Compound, Symmetry, System, measured, Functional, Volume [Å³/atom]
SrPt3Si2, P6/mmm, -, -, HSEsol+SOC, 17
AlGa2InSb4, "R3m, No. 160", -, -, PET-MAD-S 1.6 (machine-learned potential), 31
Ge2Pb3S2Se3, "R3m, No. 160", -, -, PBEsol, 25
LiCdInSe3, Cm, +1.2% biaxial strain in the (001) plane, -, PBEsol, 27
CoGdGe3, "Fmm2, No. 42", -, -, HISS, 17
AgF3K2, "Immm, No. 71", -, -, r²SCAN, 17
CrMn2Ni, "Fm-3m, No. 225", (001) in-plane biaxial strain of +1.2%, -, PET-OMat-S (machine-learned potential), 12
AlZr4, "I4/m, No. 87", -, -, r²SCAN, 22
NbV3Au4, I4/mmm, -, -, r²SCAN, 16
AgBaSrZn, "R3m, No. 160", -, -, HSE12+SOC, 39
AsNa6PS8, "Pm, No. 6", -, -, PET-MAD-S 1.6 (machine-learned potential), 26
HfPtSi, "Pnma, No. 62", -, volume = 15.91 Å³/atom (diffraction), LDA, 15